Calculated properties

[PET-OMat-S (machine-learned potential)] dimanganese antimonide (Mn₂Sb) (No. 129), (100) slab, 3.9 Å film (remark: not the ground state): E_surf = 1.00 J/m^2
[MACE-MPA-0 (machine-learned potential)] RbHg2 (Imma): volume per atom = 37.8 A^3/atom
[DFT-LDA] BaZrTe6 (Amm2), sheet, 1 layer (remark: doubtful: it includes the strain energy of another functional's geometry): formation energy = -0.69 eV atom⁻¹
[DFT (PBE)] ZrTaB4 (P6/mmm), Mo substituting for Zr, 1 in 4: D(E) averaged from about 0.4 eV below to about 0.4 eV above E_F = 0.280 states/eV per atom
[optB88-vdW] Li₂MgMn₃O₈ (No. 166): largest atomic spin magnetic moment = 2.770 μ_B [experimental value: Li2MgMn3O8 (cation-ordered cubic spinel, P4332): ordered moment = 3 μB (powder, for Mn, 1.8 K, SQUID magnetisation isotherm up to 7 T)]
[PET-OMat-S (machine-learned potential)] Ti2Mo2CN (Imm2): formation energy = -0.63 eV atom⁻¹
[r2SCAN meta-GGA] GaSb (I-4m2), (100) surface, 13.9 Å film: electron work function = 4.29 eV [experimental value: GaSb (F-43m): work function = 4 eV (single crystal, (100) face, p-type)]
[DFT-LDA] TiPtSi₂, (010) thin film, about 13 Å thick (on the ordered crystal's own axes), with Ni for the outermost Pt: D(E) averaged from about 0.2 eV below to about 0.2 eV above E_F = 0.583 states/eV per atom
[vdW-DF2] MoV₄Si₃ (No. 140): calculated bandgap = 0.00 eV
[DFT-LDA] ReRuB₄ (No. 187), neutral Ru vacancy (V_Ru), 24-atom cell: D(E) averaged from about 0.4 eV below to about 0.4 eV above E_F = 0.267 states/eV per atom
[DFT (PBE)] (010)-oriented PtPdZn₂ surface (No. 63), 8.1 Å film: electron work function = 4.55 eV
[DFT (PBEsol)] delta-Al3Ni2 (P-3m1), neutral Ni vacancy, 30-atom cell, Al-rich: formation enthalpy = 0.51 eV
[DFT (PBEsol)] In₃Ga₂Al₃N₈ (No. 6), C substituting for N (C_N) (site 5 of 8), 6.25% C (remark: doubtful: the moment doesn't fit the electron count, so bands are partly filled on this k-mesh): total magnetization of the cell = 0.730 μ_B, largest atomic spin magnetic moment = 0.196 μ_B
[DFT (PBE)] calcium nitride chloride (Ca₂NCl) (No. 166), (112̄0) slab, 5.4 Å film (remark: doubtful: it includes the strain energy of another functional's geometry): E_surf = 1.13 J/m^2
[DFT (PBE)] MgMnZn₂Cl₈, Al substituting for Zn (Al_Zn) in a sheet, 1 in 6: total magnetization of the cell = 14 μ_B, largest atomic spin magnetic moment = 4.194 μ_B
[MACE-MPA-0 (machine-learned potential)] MgZnO2 (R3m), neutral Zn vacancy (site 1 of 2), 32-atom cell, from the pure elements: formation enthalpy = 4.67 eV
[PBE+D3] GeSSe (No. 156), isolated sheet, 3 layers (remark: doubtful): electron work function = 5.95 eV
[DFT (PBE)] NbMoAl₁₀ (No. 149), In substituting for Al (In_Al) (site 4 of 5), 1 in 30 (remark: doubtful): D(E) averaged from about 0.4 eV below to about 0.4 eV above E_F = 0.321 states/eV per atom
[HSE06@PBE] (110)-oriented chalcopyrite magnesium silicon nitride surface, 6.5 Å film: conduction band minimum below the vacuum level = 2.51 eV
[PBE+D3] (100)-oriented Cd₂HgF₆ surface (No. 71), 3.8 Å film: calculated bandgap = 2.77 eV
[PET-OMAD-S (machine-learned potential)] TaNbW₂C₄ (No. 156), Sb substituting for Nb (Sb_Nb), 1 in 4: substitutional energy = 6.23 eV
[SevenNet-l3i5+D3(BJ) (machine-learned potential)] SbAsP₂ (No. 1): volume per atom = 20.9 A^3/atom
[DFT (PBEsol)] (100)-oriented HfCoNiSi₂ surface (No. 119), 7.5 Å film (remark: doubtful: it includes the strain energy of another functional's geometry): E_surf = 2.55 J/m^2
[PBE+D4] BaCuInH₆ (No. 216) (remark: doubtful: it includes the strain energy of another functional's geometry): formation energy = -0.02 eV atom⁻¹
[rev-vdW-DF2] Sc2Ge2Te5 (P-3m1), neutral Sc vacancy, 36-atom cell: average outward displacement of the defect's nearest neighbors = 0.117 Å, maximum host-atom displacement = 0.409 Å
[MACE-MPA-0+D3(BJ) (machine-learned potential)] Sc₂Sb₂SeTe₅ (No. 8): volume per atom = 27.2 A^3/atom
[DFT-LDA] (110)-oriented B2 CuZn surface, 4.2 Å film (remark: doubtful: it includes the strain energy of another functional's geometry): E_surf = 1.52 J/m^2
[r2SCAN meta-GGA] LaPt₂Si₂ (No. 139), neutral interstitial C atom (Cᵢ), 25-atom cell: D(E) averaged from about 0.4 eV below to about 0.4 eV above E_F = 0.381 states/eV per atom
[DFT (PBEsol)] Th₃Al₂ (No. 127), Y substituting for Th (Y_Th) (14-fold site), 1 in 18 (remark: doubtful: the cells may differ in a second way, such as a distortion that only some of them made, so their differences needn't come from the stated change): substitutional energy = 0.25 eV
[rSCAN] gold (Au): D(E) averaged from about 0.2 eV below to about 0.2 eV above E_F = 0.270 states/eV per atom, mean Fermi speed = 14.30 10⁵ m/s
[r2SCAN meta-GGA] LiRhB2 (P-6m2), P substituting for B, 1 in 12: unit-cell parameter a = 3.756 Å, cell length c = 3.307 Å, ⟨d_NN⟩ (dopant site, 2-fold coordination) = 1.778 Å, ΔV/V (per-atom volumes) = 4.183 %
[DFT (PBEsol)] corundum-type In2O3 (R-3c), (0001) surface, 9.8 Å film: calculated minimum vertical band gap = 1.278 eV [experimental value: bulk In2O3 (Ia-3): optical gap = 3.7 eV (roughly, the onset of strong absorption, above a weak onset, at an unstated temperature)]